DFT results

crystal & symmetry & experiment & method & remark & maximum zone-center phonon frequency (no LO-TO splitting) [1/cm] \\
\hline
rhombohedral tantalum(IV) sulfide (TaS$_{2}$) & R-3m & TaS2 (2H, P63/mmc): highest zone-centre phonon = 400 cm⁻¹ (Raman spectroscopy) & HSE06+D3(BJ) & without LO-TO splitting & 404 \\
trigonal VMn$_{3}$In$_{2}$C$_{2}$ & P3m1 & - & r2SCAN meta-GGA & without LO-TO splitting & 632 \\
AgCuAl4 & P3m1 & - & GGA-PBEsol & without LO-TO splitting & 324 \\
trigonal ordered GaP$_{0.75}$As$_{0.25}$ & P3m1 & - & GFN1-xTB (tight binding) & without LO-TO splitting & 335 \\